First-principles data

crystal	symmetry	case	theory	remark	result	experimental value
Ge1 P4 Si2	P2$_1$/m	-	PET-MAD-S 1.6 (machine-learned potential)	without LO-TO splitting	top optical phonon 531 cm⁻¹	-
SrHfCu2Sb4	P4mm	at 4 GPa	PW91	-	volume 22.3 Å³ per atom	-
Ge1 O4 Si1	Cmmm	shear strain of +3% between the [010] and [100] directions	GGA-PBE	-	mean distance to the nearest neighbour 1.824 Å; shortest distance from Si to its first shell of neighbours 1.809 Å; longest distance from Si to its first shell of neighbours 1.821 Å	-
Ge4 Si3 Sn1	Cm	biaxially strained by -0.8% in the (001) plane	GGA-PBE	-	lattice constant a 13.24 Å; lattice constant b 8.026 Å; lattice constant c 9.656 Å; density 4.380 g/cm³; mean distance to the nearest neighbour 2.443 Å; shortest distance from Si to its first shell of neighbours 2.392 Å	-
Cr1 Hf1 O6 Sr2	Fm$\bar{3}$m	-	GGA-PBEsol	-	density of states within about 0.2 eV of the Fermi level 0.387 states/eV per atom; spin polarisation near the Fermi level 100 %; largest spin moment on one atom 1.870 μB	-
Ge1 O6 Si1 Ti1	P2	-2% axial strain in the [010] direction	HSE	-	calculated band gap 6.06 eV	-
GaAlSb2	P-4m2	-	GGA-PBE	-	density 4.687 g/cm³; mean distance to the nearest neighbour 2.695 Å; lattice constant a 4.404 Å; lattice constant c 6.215 Å; mean distance from the Sb site to its 4 nearest neighbours 2.695 Å	-
Ba3BPO7	P63mc	+0.75% uniaxial strain along [0001]	r²SCAN	-	volume 16.2 Å³ per atom	-
C4 Ge1 Si5	R3m	P = 4 GPa	r²SCAN	-	calculated band gap 0.00 eV	-
Ga4 S3 Se1	P3m1	biaxially strained by -1.6% in the (0001) plane	PBE+D3(BJ)	-	mean electron mass 0.60 electron masses	-
Al1 Au6 F12 Ga1	R$\bar{3}$m	P = 10 GPa	GGA-PBEsol	-	lattice constant a 6.204 Å; lattice constant c 22.85 Å; density 9.855 g/cm³; mean distance to the nearest neighbour 1.991 Å; shortest distance from Ga to its first shell of neighbours 1.869 Å; longest distance from Ga to its first shell of neighbours 1.869 Å	-
WZ InP	-	-	GGA-PBEsol	-	energy of formation -0.20 eV per atom	InP (F-43m): formation enthalpy = -70.2 kJ/mol (298 K, tin solution calorimetry)
Hf1 N6 Nb4 Zr1	C2/m	-	PET-OMat-S (machine-learned potential)	-	volume 11.4 Å³ per atom	-
Co1 Fe2 Mn1 Pt2	P2/m	-	GGA-PBE	-	volume 13.6 Å³ per atom	-
C1 Ge3	P6$_3$mc	-	PET-OMat-S (machine-learned potential)	-	shear modulus (Hill average) 45.01 GPa; Young's modulus (Hill average) 114.0 GPa; elastic constant C11 126.7 GPa; elastic constant C12 46.54 GPa; elastic constant C13 53.51 GPa; elastic constant C33 183.3 GPa	-
Cd1 O6 Sn5	-	nanosheet, in the MgSn$_5$O$_6$ lattice	GGA-PBEsol	doubtful	electron affinity 3.46 eV	-
diamond (C)	-	-	DFT-LDA	-	volume 5.5 Å³ per atom	volume = 5.67 Å³/atom (diffraction)
2H-TaS$_2$	-	-	optB88-vdW	-	density of states within about 0.2 eV of the Fermi level 0.770 states/eV per atom	-
C1 Si5	P3m1	-	PET-MAD-S 1.6 (machine-learned potential)	-	bulk modulus 105 GPa	-
Cu2 Mn1 Sn1	Cmcm	biaxially strained by -1.5% in the (100) plane	optB88-vdW	-	density of states within about 0.2 eV of the Fermi level 0.513 states/eV per atom; spin polarisation near the Fermi level -27.41 %; largest spin moment on one atom 3.354 μB	unstrained Cu2 Mn1 Sn1 (Heusler, Fm-3m): ordered moment = 4.1 μB (for Mn)
Mo3ReS8	P-6m2	-	PBE+D3(BJ)	-	density of states within about 0.4 eV of the Fermi level 0.258 states/eV per atom	-
Ga3 In1 O8 Zn2	R$\bar{3}$m	-	MACE-MPA-0 (machine-learned potential)	-	elastic constant C44 61.50 GPa; Poisson's ratio (Hill average) 0.310; longitudinal speed of sound in a polycrystal 6.435 km/s; transverse speed of sound in a polycrystal 3.376 km/s; elastic Debye temperature 499.2 K	-
Al2 Ga1 N3	Cm	39% unlike-species pairs, Cm ordering	GGA-PBE	-	volume 11.0 Å³ per atom	-
In1 N3 Sc1 Y1	Imm2	-	GGA-PBEsol	without LO-TO splitting	top optical phonon 531 cm⁻¹	-
spinel Co$_3$O$_4$	-	-	GGA-PBEsol	-	density 6.292 g/cm³; mean distance to the nearest neighbour 1.899 Å; lattice constant a 7.981 Å; mean distance from the Co site to its first shell of neighbours 1.901 Å	density = 6.1 g/cm³ (spinel), a = 8.11 Å (spinel)
Cr1 N2 Zr1	P$\bar{6}$m2	-	AM05	-	net moment 0.42 μB per atom	-
Li6MgO4	P63mc	-	rigid-ion Morse (force field)	without LO-TO splitting	top optical phonon 774 cm⁻¹	-
Mo2 S1 Se3	P3m1	biaxially strained by -0.75% in the (0001) plane	PBE+D3(BJ)	-	lattice constant a 3.221 Å; lattice constant c 12.60 Å; density 6.763 g/cm³; mean distance to the nearest neighbour 2.481 Å; shortest distance from Mo to its first shell of neighbours 2.406 Å; longest distance from Mo to its first shell of neighbours 2.526 Å	-
Cu2 Ga1 O4 Y1	P$\bar{3}$m1	in the ScCu$_2$GaO$_4$ lattice	MACE-MPA-0 (machine-learned potential)	-	elastic constant C44 4.63 GPa; Poisson's ratio (Hill average) 0.434	-
SiO2	P1	-	GGA-PBEsol	-	volume 17.3 Å³ per atom	volume = 14.74 Å³/atom (diffraction)
C1 Sn1	P6$_3$/mmc	-	MACE-MPA-0 (machine-learned potential)	doubtful: it relaxed to a cell whose proportions differ from the given one's by over 8%	elastic constant C44 61.71 GPa	-
C6 Nb1 Si5	P3m1	biaxially strained by -1.6% in the (0001) plane	GGA-PBEsol	-	density of states within about 0.4 eV of the Fermi level 0.205 states/eV per atom; energy relative to the unstrained cell 10.45 meV/atom; mean in-plane stress, positive in tension -9.014 GPa	-